## Cs4BaU3O12 [Im-3]
DFT (PBEsol) results
volumetric mass density: 7.29 g/cc

## SnIrHf [P-62m, no. 189]
DFT (PBE) results
volumetric mass density: 14.03 g/cc
E_compound − E_competing phases: 21 meV per atom
cohesive energy Ec: 6.31 eV/atom
density of states at the Fermi level: 0.19 per eV per atom

## Mn3Cu2F10 [P-1, no. 2]
r²SCAN+U results
average volume per atom: 12.2 Å^3/atom

## hexagonal tantalum diboride
r2SCAN meta-GGA results
shear modulus: 205.5 GPa
modulus of elasticity: 507 GPa
observed: shear modulus 228 GPa (powder), Young's modulus 550 GPa

## bismuth tellurium bromide [P3m1, no. 156]
HSE06 hybrid DFT results
calculated minimum direct energy gap: 1.72 eV
observed: smallest direct gap 0.59 eV (absorption edge)

## Mg3B2O2 [R-3m]
DFT (PBE) results
magnetic moment: 0.00 μB per atom

## KLi2Ag3S3 [P6322]
r²SCAN+rVV10 results
magnetic moment: 0.00 μB per atom

## AlTaIr2 [Fm-3m, no. 225]
r2SCAN meta-GGA results
cohesive energy Ec: 7.09 eV/atom

## AlBaSiH [P3m1, no. 156]
r2SCAN meta-GGA results
volumetric mass density: 3.78 g/cc
E_compound − E_competing phases: -75 meV per atom
cohesive energy Ec: 3.70 eV/atom

## Ag2Rb2GeS4 [Fddd, no. 70]
HSE06 hybrid DFT results
calculated band gap: 2.93 eV

## Cs3La2Bi3 [Pmmn]
HSE06 hybrid DFT results
calculated minimum direct energy gap: 0.88 eV

## rhodium(III) oxide hydroxide [R3m, no. 160], nonmagnetic calculation
r²SCAN+U+rVV10 results
E_form: -1.03 eV/atom